Computed values

Formula  Symmetry  System  Functional  Remark  Result  experiment
PbFCl-type PbIF  -  -  r2SCAN+rVV10  -  atomic volume 26.3 Å^3/atom  volume 26.33 Å³/atom (293 K, diffraction)
Heusler Ru₂TiSn  -  -  r2SCAN+rVV10  -  volumetric mass density 10.11 g/cc; ΔE vs. competing phases -145 meV per atom; cohesive energy (E_coh) 6.11 eV per atom  -
LaZrGe  I4/mmm, No. 139  -  r2SCAN+rVV10  -  magnetic energy difference ΔE = E_other − EFM (lowest-energy other order) 15 meV per magnetic atom  -
ZnInIO6  P-31c  -  r2SCAN+rVV10  -  volumetric mass density 6.47 g/cc; ΔE vs. competing phases 40 meV per atom; cohesive energy (E_coh) 3.65 eV per atom  -
RbInO₂  R3̄m, No. 166  -  DFT (r2SCAN)  -  volumetric mass density 6.22 g/cc; ΔE vs. competing phases -53 meV per atom; cohesive energy (E_coh) 3.94 eV per atom  -
Ca₂PrMg₄Ge₄  Immm, No. 71  -  DFT (r2SCAN)  -  atomic volume 22.5 Å^3/atom  -
CsIr₃Ge₅  P6/mmm, No. 191  -  r2SCAN+rVV10  -  volumetric mass density 8.49 g/cc; ΔE vs. competing phases 330 meV per atom; cohesive energy (E_coh) 4.89 eV per atom; DOS(EF) 0.42 per eV per atom  -
strained Si (ε = +0.3%) doped to N_Ga = 3 × 10¹³ cm⁻³  -  -  VASP (PBEsol)  the next with an even envelope  next-level splitting 20.0 meV  -
BaLuInO₄  Pnma, No. 62  interstitial hydrogen  r2SCAN+rVV10, against HSE06's band edges  -  Hi donor level below the CBM 0.59 eV; EA − EV 3.81 eV; trap depth of the deepest defect level, relative to the nearest band edge 0.59 eV  -
CdCl2-type MgCl₂  -  -  r2SCAN+rVV10  -  calculated direct gap Eg^dir 6.35 eV  band gap 9.2 eV
HfO2: polar orthorhombic HfO2 with 1 C and 3 Si added, and 3 Hf removed, structure 2ddf52  -  -  Ours   (PBEsol)  -  energy relative to the starting structure -0.83 eV  -
20-µm-thick diamond-cubic carbon drift layer doped at 2×10¹⁵ cm⁻³  -  -  VASP (PBE)  -  breakdown voltage 3530 V; electron drift velocity vn at electrical breakdown 1.68 10⁷ cm/s; minimum hole energy for impact ionisation 6.28 eV  -
K₃RhBr₆  P2₁/c, No. 14  -  hybrid DFT (HSE06)  -  calculated direct gap Eg^dir 3.14 eV  -
CaLuInO4  Imma  -  DFT (r2SCAN)  -  ΔHf -2.92 eV per atom  -
O-doped Al₁₂Ga₃₆N₄₈ under +1% strain  -  -  Ours   (r2SCAN, Freysoldt)  -  (+/−) level depth -0.654 eV; correlation energy (U) 1.38 eV  -
Ni₃Pd/Ni(111) system at a strain of +2% and a temperature of 170 °C  -  -  RPBE harmonic vibrations  -  wavenumber of the C–O stretching vibration of CO adsorbed atop 2030 cm^-1  -
TiAl3-type TaPd₃  -  -  DFT (r2SCAN)  -  ΔHf -0.48 eV per atom  formation enthalpy -144.4 kJ/mol, or -0.3742 eV/atom (direct synthesis calorimetry at 1473 K)
ThNBr  P4/nmm  -  hybrid DFT (HSE06)  -  calculated band-gap energy 3.67 eV  -
NC–Si–O–Si–Cl surface dimer  -  -  Quantum ESPRESSO (PBE, equivalent core)  -  O 1s chemical shift -0.79 eV; N 1s chemical shift -1.47 eV; Si 2p core-level shift of the left atom 1.58 eV; Si(2p) core-electron binding energy shift at the right atom 1.63 eV  -
Pd5HgP  P4/mmm  (001) surface  RPBE  -  adsorption energy of atomic hydrogen at the GGA-RPBE level -0.29 eV; adsorption energy of atomic sulfur at the GGA-RPBE level -0.75 eV; DFT-RPBE ΔΔE_ads(H − S) 0.46 eV  -
full-Heusler Pd₂TiSn  -  (1 1 1) surface plane  r2SCAN+rVV10  -  surface energy 1.66 J/m^2  -
LuCu₄Be  R3m, No. 160  interstitial hydrogen  DFT (r2SCAN)  -  binding energy of a single interstitial H atom 0.01 eV; V(host + one H atom) − V(host) 2.3 Å3; change in total magnetization of the cell upon insertion of one H atom 0.00 μ_B  -
LiClO₃  C2/m, No. 12  -  r2SCAN+rVV10  -  volumetric mass density 2.16 g/cc; ΔE vs. competing phases 117 meV per atom; cohesive energy (E_coh) 3.07 eV per atom  LiClO3 (phase not stated): density 2.631 g/cm³ (293 K)
Ba₂CuSi  R3m, No. 160  -  DFT (r2SCAN)  -  calculated band-gap energy 0.00 eV  -